β-MoSi2 [P6222] was studied in PBEsol, where its ΔEf equals -0.58 eV atom⁻¹. Measurements on MoSi2 (I4/mmm) find a formation enthalpy of -137.1 kJ/mol (298 K, combustion calorimetry).
Within PET-OMat-S (machine-learned potential), ordered Si0.5Ge0.5 [P63/mmc, #194] (remark: doubtful: it relaxed to a cell whose proportions differ from the given one's by over 8%) is found to have a ΔEf of 0.39 eV atom⁻¹.
Bi2InGaO6 [P-6m2, #187] (under 6 GPa pressure) was studied in mBJ, where its electron effective mass m* equals 0.46 m_e.
Within HSE06@PBE, a nanosheet of GeBiGaSe4 is found to have an IP of 5.61 eV.
HfMoO5 [Cm, #8] (Cm-type order, 71% pairs of dissimilar atoms) was studied in WC (remark: doubtful), where its electron effective mass m* equals 2.20 m_e.
Within SCAN, In5AlN6 [P31m, #157] is found to have an electron effective mass m* of 0.08 m_e.
InBNP [P-6m2, #187] was studied in rev-vdW-DF2, where its minimum optical phonon frequency ω_min at the Γ point (imaginary modes negative) equals -390.7 cm-1.
Within EAM (force field), Fe2Mo [P63/mmc] (+2% biaxial strain in the (10-10) plane) is found to have an energy difference ΔE with respect to the unstrained lattice of 11.38 meV/atom and a mean in-plane stress (negative in compression) of 6.864 GPa.
CoPd3 [P4/mmm, #123] (in the unit cell of CoNi3) was studied in PBEsol, where its density of states within about 0.2 eV of the Fermi energy equals 1.279 states/eV per atom, its average Fermi velocity equals 2.902 10⁵ m/s and its spin polarization near EF equals -14.66 %.
Within PBEsol, Ba2ZrTiO6 [Fm-3m, #225] (under uniaxial strain of +1% in the [001] direction) is found to have a theoretical minimum direct energy gap of 2.393 eV.
Within MACE-MPA-0+D3(BJ) (machine-learned potential), CsLiTa2O6 [Amm2, #38] is found to have a ΔEf of -2.71 eV atom⁻¹.
Within TPSS, GeSi2 [C2/m, #12] (under uniaxial strain of +3.6% in the [100] direction) is found to have an energy difference ΔE with respect to the unstrained lattice of 13.39 meV/atom and a σ (uniaxial, tension positive) of 5.543 GPa.
Within MACE-MPA-0 (machine-learned potential), Nb2SeS [P-6m2] is found to have an elastic stiffness c44 of 120.1 GPa.
Sr2BN2Br [R-3m, #166] (-1% equibiaxial strain in (0001)) was studied in PET-OMat-S (machine-learned potential), where its average volume per atom equals 21.9 Å³/atom.
Within PBE, ScNbO4 [P-4m2, #115] (under 12 GPa pressure) is found to have a theoretical minimum direct energy gap of 2.240 eV. In the lab, ScNbO4 (monoclinic wolframite-type, P2/c) at ambient pressure shows a band gap of 4.8 eV (powder, UV-vis diffuse reflectance).
CoZn2O3 [Cm, #8] was studied in PBEsol, where its net magnetization equals 0.00 Bohr magnetons per atom.